First-principles data

InSb (indium(III) antimonide), (110) surface slab, around 9 angstroms thick, outermost antimony swapped out for arsenic by r2SCAN → calculated bandgap energy 0.80 eV
Zn5S3Se2 (space group R3m) by PBE → calculated bandgap energy 1.53 eV
monoclinic AsP2N5 (space group Cm, No. 8) by HSE06@PBE → calculated bandgap energy 3.92 eV
orthorhombic Sb4S3Se3 (space group Pmc2_1, No. 26), freestanding sheet, thickness 1 layer by PBE+D3(BJ) → calculated bandgap energy 1.04 eV [lab value: Sb4S3Se3 (alloy, Pnma): band gap = 1.33 eV (nanostructure, optical absorption)]